PET-OMAD-S+D3(BJ) (machine-learned potential) predicts that ordered Rb0.5K0.5Cl (Fm-3m) has a longitudinal speed of sound in a polycrystal of 3.741 km/s, a transverse speed of sound in a polycrystal of 2.137 km/s and an elastic Debye temperature of 238.4 K. In experiments on Rb0.5K0.5Cl (alloy, rock salt, Fm-3m), the longitudinal speed of sound is 3.393 km/s (300 K, Hill average from single-crystal constants, resonance), the transverse speed of sound is 1.851 km/s (300 K, Hill average from single-crystal constants, resonance) and the Debye temperature is 191 K (300 K, from elastic constants, Hill average from single-crystal constants, resonance).
PBEsol gives La2Pt2SiGe3 (Amm2) a longitudinal speed of sound in a polycrystal of 4.388 km/s, a transverse speed of sound in a polycrystal of 2.319 km/s and an elastic Debye temperature of 282.8 K.
PBEsol predicts that FeCo4Ni7 (P-1) has a longitudinal speed of sound in a polycrystal of 6.435 km/s, a transverse speed of sound in a polycrystal of 3.516 km/s and an elastic Debye temperature of 533.7 K.
PBEsol predicts that AlIn3PAsSb2 (Amm2) has a longitudinal speed of sound in a polycrystal of 4.108 km/s, a transverse speed of sound in a polycrystal of 2.218 km/s and an elastic Debye temperature of 239.6 K.
r²SCAN gives antiperovskite Sr3SnO a longitudinal speed of sound in a polycrystal of 4.597 km/s, a transverse speed of sound in a polycrystal of 2.874 km/s and an elastic Debye temperature of 312.9 K.
PBEsol gives RuOs2Pd4 (C2/m) a longitudinal speed of sound in a polycrystal of 5.412 km/s, a transverse speed of sound in a polycrystal of 2.946 km/s and an elastic Debye temperature of 404.5 K.
PBEsol predicts that Pd2NiF8 (C2/m) (remark: not the ground state) has a longitudinal speed of sound in a polycrystal of 4.438 km/s, a transverse speed of sound in a polycrystal of 2.268 km/s and an elastic Debye temperature of 329.8 K.
PBEsol gives ordered In0.4Al0.6As (Cm) a longitudinal speed of sound in a polycrystal of 4.901 km/s, a transverse speed of sound in a polycrystal of 2.712 km/s and an elastic Debye temperature of 308.5 K.
PBEsol gives MnNb5Ge2 (P-4m2) a longitudinal speed of sound in a polycrystal of 6.082 km/s, a transverse speed of sound in a polycrystal of 3.289 km/s and an elastic Debye temperature of 436.3 K.
PET-OMat-S (machine-learned potential) predicts that AlN (F-43m) has a longitudinal speed of sound in a polycrystal of 10.58 km/s, a transverse speed of sound in a polycrystal of 6.268 km/s and an elastic Debye temperature of 939.0 K. Measurements on AlN (P63mc) find a longitudinal speed of sound of 10800 m/s, a transverse speed of sound of 6280 m/s (ceramic) and a Debye temperature of 967 K (from elastic constants, from the measured elastic constants of Gerlich).
PBEsol predicts that Zn2Al3GaSe4S4 (P222) has a longitudinal speed of sound in a polycrystal of 4.817 km/s, a transverse speed of sound in a polycrystal of 2.735 km/s and an elastic Debye temperature of 324.5 K.
PBEsol gives V4CuAgGa2 (Pm) a longitudinal speed of sound in a polycrystal of 5.494 km/s, a transverse speed of sound in a polycrystal of 2.759 km/s and an elastic Debye temperature of 385.0 K.
MACE-MPA-0 (machine-learned potential) gives B4AsP3 (P-43m) a longitudinal speed of sound in a polycrystal of 9.251 km/s, a transverse speed of sound in a polycrystal of 5.282 km/s and an elastic Debye temperature of 760.1 K.
PBEsol predicts that MgCd5Y3Ag3 (Imm2) has a longitudinal speed of sound in a polycrystal of 3.735 km/s, a transverse speed of sound in a polycrystal of 1.831 km/s and an elastic Debye temperature of 222.2 K.
HSE06 gives La4AlInO (I4mm) a longitudinal speed of sound in a polycrystal of 4.000 km/s, a transverse speed of sound in a polycrystal of 2.212 km/s and an elastic Debye temperature of 236.7 K.
PET-OMat-S (machine-learned potential) predicts that Rb2AgRhCl6 (Fm-3m) has a longitudinal speed of sound in a polycrystal of 3.473 km/s, a transverse speed of sound in a polycrystal of 1.694 km/s and an elastic Debye temperature of 190.4 K.
PBEsol gives ordered MgAs0.75P1.25 (P1) a longitudinal speed of sound in a polycrystal of 5.345 km/s, a transverse speed of sound in a polycrystal of 2.668 km/s and an elastic Debye temperature of 307.4 K.
PBEsol gives MoFeRhNi (I-4m2) a longitudinal speed of sound in a polycrystal of 6.300 km/s, a transverse speed of sound in a polycrystal of 3.364 km/s and an elastic Debye temperature of 482.3 K.
PBEsol predicts that Mn6Co5Ga (Cmmm) has a longitudinal speed of sound in a polycrystal of 6.460 km/s, a transverse speed of sound in a polycrystal of 3.591 km/s and an elastic Debye temperature of 528.1 K.
r²SCAN gives Nb5Fe (C2/m) a longitudinal speed of sound in a polycrystal of 5.104 km/s, a transverse speed of sound in a polycrystal of 2.198 km/s and an elastic Debye temperature of 287.9 K.
PBEsol gives Ti4Pt2Si3Ge (Amm2) a longitudinal speed of sound in a polycrystal of 6.100 km/s, a transverse speed of sound in a polycrystal of 3.454 km/s and an elastic Debye temperature of 466.7 K.
PET-MAD-S 1.6 (machine-learned potential) gives Sr2MgSn (Fm-3m) a longitudinal speed of sound in a polycrystal of 3.448 km/s, a transverse speed of sound in a polycrystal of 2.037 km/s and an elastic Debye temperature of 208.1 K.
PBEsol predicts that MnFe3CoPd2Ni (C2/m) has a longitudinal speed of sound in a polycrystal of 5.328 km/s, a transverse speed of sound in a polycrystal of 2.815 km/s and an elastic Debye temperature of 407.0 K.
PBEsol+D3(BJ) gives ordered SrTe0.75S0.25 (Pm-3m) a longitudinal speed of sound in a polycrystal of 3.975 km/s, a transverse speed of sound in a polycrystal of 2.303 km/s and an elastic Debye temperature of 238.4 K.
SevenNet-l3i5+D3(BJ) (machine-learned potential) predicts that half-Heusler TiIrAs has a longitudinal speed of sound in a polycrystal of 4.583 km/s, a transverse speed of sound in a polycrystal of 1.848 km/s and an elastic Debye temperature of 241.6 K.
PBEsol predicts that PdRh3Ni4As2P2 (I4mm) has a longitudinal speed of sound in a polycrystal of 5.709 km/s, a transverse speed of sound in a polycrystal of 2.691 km/s and an elastic Debye temperature of 388.8 K.
SevenNet-l3i5 (machine-learned potential) gives LaYRuCu (F-43m) a longitudinal speed of sound in a polycrystal of 3.757 km/s, a transverse speed of sound in a polycrystal of 1.640 km/s and an elastic Debye temperature of 197.3 K.
PBEsol gives La4IrRh3Au2 (Cm) a longitudinal speed of sound in a polycrystal of 3.386 km/s, a transverse speed of sound in a polycrystal of 1.483 km/s and an elastic Debye temperature of 177.1 K.
PBEsol gives AgIrAu10 (P-1) a longitudinal speed of sound in a polycrystal of 3.452 km/s, a transverse speed of sound in a polycrystal of 1.318 km/s and an elastic Debye temperature of 174.1 K.
PBEsol predicts that Cu2ZnCdGa2S6 (P1) has a longitudinal speed of sound in a polycrystal of 5.177 km/s, a transverse speed of sound in a polycrystal of 2.644 km/s and an elastic Debye temperature of 328.2 K.
MACE-MPA-0+D3(BJ) (machine-learned potential) predicts that InGa3AlP4Sb (Pm) has a longitudinal speed of sound in a polycrystal of 5.302 km/s, a transverse speed of sound in a polycrystal of 2.787 km/s and an elastic Debye temperature of 327.4 K.
PBEsol gives LiCa2Y3S6 (C2/m) a longitudinal speed of sound in a polycrystal of 6.046 km/s, a transverse speed of sound in a polycrystal of 3.567 km/s and an elastic Debye temperature of 428.7 K.